When monochlorosilane (space group No. 36) (external pressure of 4 GPa) is calculated with HSE06+D3, the theoretical bandgap energy is 6.4 eV. We ran RS-DDH on ordered Na2S0.5Se0.5 (space group No. 166) and found that its theoretical bandgap energy is 3.9 eV. When Al2CdTe4 (space group No. 125) is calculated with MS2, the theoretical bandgap energy is 0.0 eV. When BaB2PbO6 (space group No. 148) is calculated with r2SCAN, the theoretical bandgap energy is 2.5 eV. We ran LMBJ on magnesium metasilicate (space group No. 155) and found that its theoretical bandgap energy is 7.1 eV. In the lab, MgSiO3 (enstatite, Pbca) shows a band gap of 8.8 eV (300 K, normal-incidence specular reflectance). We ran HSE06 on Al5N2As2Sb (space group No. 160) and found that its theoretical bandgap energy is 0.0 eV. We ran HISS on Au2Co4MnMgN2 (space group No. 139) and found that its theoretical bandgap energy is 0.0 eV. When fluorite cadmium fluoride is calculated with PBEsol, the theoretical bandgap energy is 2.9 eV. In experiments on CdF2 (Fm-3m), the band gap is 7.8 eV (an indirect gap, at an unstated temperature). When Pb3Sn2Se6 (space group No. 5) is calculated with HSE06, the theoretical bandgap energy is 0.6 eV. When Ag2ZnGeS4 (space group Pc) (on the lattice of Ag2ZnSiS4) is calculated with PBEsol, the theoretical bandgap energy is 1.1 eV. Experiment gives unstrained Ag2ZnGeS4 (phase not stated) a band gap of 2.5 eV (powder). When ordered Ta0.5Nb0.5P2 (space group No. 1) is calculated with HSE06, the theoretical bandgap energy is 0.0 eV. When CaAl2O4 (space group P21/m) (+2.4% uniaxial strain along [100], other dimensions held) is calculated with HSE06, the theoretical bandgap energy is 6.8 eV. When Mg2PbSnSeTe3 (space group No. 6) is calculated with HSE06, the theoretical bandgap energy is 1.5 eV. We ran HSE12 on In2Au2Lu (space group No. 139) and found that its theoretical bandgap energy is 0.0 eV. We ran HSE12s on Zn2Au2LaB (space group No. 123) and found that its theoretical bandgap energy is 0.0 eV. When AlIn2Sc2N5 (space group No. 160) is calculated with HISS, the theoretical bandgap energy is 3.6 eV.